ScGaAl$_6$N$_8$ (space group C2/m, No. 12) (+1.5% (100) biaxial strain) was studied in PET-OMat-S (machine-learned potential), where its volume equals 9.2 Å³ per atom.
double perovskite Ba₂CoMoO₆ was studied in RPBE, where its volume equals 13.8 Å³ per atom. In the lab, it shows a volume of 13.22 Å³/atom (diffraction).
CaCu$_2$Ge$_2$ (space group I4/mmm, No. 139) was studied in PET-OMat-S (machine-learned potential), where its volume equals 17.7 Å³ per atom.
Within PBE, Ti$_3$PtSi$_4$ (space group P2$_1$/m, No. 11) (+1.2% [100] uniaxial strain) is found to have a volume of 15.1 Å³ per atom.